According to GW (G0W0 from PBE), ordered AlAs0.5Sb0.5 (No. 156) ((0001) biaxial strain, ε = -2%) has a theoretical band gap of 1.01 eV.

According to PBEsol, Sc3Ti2N3O4 (No. 119) has a hole mass (harmonic mean over directions) of 0.382 m_e.

In the lab, GaAs (F-43m) shows a volume of 22.59 Å³/atom (diffraction). According to WC, gallium(III) arsenide (GaAs) has a volume of 23.3 Å³/atom.

At the PBEsol level, ordered ZnTe0.75S0.25 (No. 215) ((001) biaxial strain, ε = -0.8%) (remark: doubtful) shows a mean electron effective mass of 0.10 m_e.

At the LDA level, zirconium trichloride (ZrCl3) (No. 162) shows a density of states at the Fermi level of 0.868 states/eV per atom.

According to PBEsol, Be2Zn3S4Se (No. 160) has an elastic constant C13 of 45.97 GPa, an elastic constant C33 of 168.3 GPa, an elastic constant C44 of 34.14 GPa, a Poisson's ratio (Hill average) of 0.289, a longitudinal speed of sound in a polycrystal of 5.811 km/s and a transverse speed of sound in a polycrystal of 3.164 km/s.

At the PBE level, In4NAs3 (No. 160) ((10-10) biaxial strain, ε = -2.4%) shows a density of states within about 0.2 eV of the Fermi level of 0.076 states/eV per atom.

As measured, CdI2 (P63mc) has a smallest direct gap of 3.8 eV (at an unstated temperature, by optical reflectivity, on a single crystal). According to PBEsol+D3(BJ), 6H-CdI2 (P-3m1) has a theoretical smallest direct gap of 2.226 eV.

According to PBE, ordered Sr0.5Ca0.5S0.5Te0.5 (No. 160) (-1% [0001] uniaxial strain) has a mean transverse strain of 0.290 %.

At the HSE06 level, ordered CuIn0.5Al0.5O2 (No. 12) ((001) biaxial strain, ε = -1%) shows a theoretical band gap of 2.37 eV.

Measurements on NbC (Fm-3m) find a volume of 11.16 Å³/atom (diffraction). According to PET-OMAD-S (machine-learned potential), niobium monocarbide (NbC) (No. 194) has a volume of 12.9 Å³/atom.

According to PBEsol, Co3NiCu4 (No. 5) has a shortest distance from Ni to its first shell of neighbours of 2.438 Å and a longest distance from Ni to its first shell of neighbours of 2.504 Å.

According to r2SCAN, ScVCl6 (P-31m) (remark: doubtful: it includes the strain energy of another functional's geometry) has a formation energy of -1.96 eV/atom.

According to PET-MAD-S 1.6 (machine-learned potential), ordered ZnTe0.75Se0.25 (No. 215) has a volume of 27.0 Å³/atom.

At the RPBE level, antifluorite Na2S (Fm-3m) (+1.6% biaxial strain in the (001) plane, other dimensions held) shows an energy relative to the unstrained cell of 2.424 meV/atom and a mean in-plane stress, positive in tension of 0.944 GPa.

When unstrained TiO2 (anatase, I41/amd) is measured, the smallest direct gap is 3.98 eV (experiment quoted from earlier work). According to PBE+U, titania (TiO2) (No. 227) (+2.4% (001) biaxial strain, out-of-plane dimension fixed) has a theoretical smallest direct gap of 3.274 eV.

At the PBE level, ordered Na0.5Li1.5CO3 (No. 12) (4 GPa) (remark: doubtful) shows a hole mass (harmonic mean over directions) of 2.675 m_e.

At the PBE level, Ba3Hg3As2P (No. 174) shows a density of 7.357 g/cm³, a mean distance to the nearest neighbour of 3.181 Å, a lattice constant a of 8.194 Å, a lattice constant c of 4.637 Å and a mean distance from the Ba site to its 11 nearest neighbours of 3.557 Å.

At the MACE-MPA-0 (machine-learned potential) level, Cs2LiVS4 (No. 70) (-1.2% [010] uniaxial strain) shows an energy relative to the unstrained cell of 0.267 meV/atom and a uniaxial stress, positive in tension of -0.217 GPa.

At the MACE-MPA-0 (machine-learned potential) level, Ga3AlSb4 (Cm) (+2.4% biaxial strain in the (001) plane) shows an energy relative to the unstrained cell of 8.627 meV/atom and a mean in-plane stress, positive in tension of 1.900 GPa.

At the PET-OMat-S (machine-learned potential) level, ordered Cd0.5Zn0.5Se0.5Te0.5 (No. 25) (remark: without LO-TO splitting) shows a highest zone-center phonon frequency of 173 cm-1.

At the SevenNet-0 (machine-learned potential) level, InPb2NbO6 (No. 123) shows a formation energy of -1.71 eV/atom.

According to PBE, LiPt6Pd (No. 123) (-2% [001] uniaxial strain) has a volume of 15.0 Å³/atom.

At the LDA level, a sheet of ZrSeTe (+2% biaxial strain in its plane) shows a work function of 5.05 eV.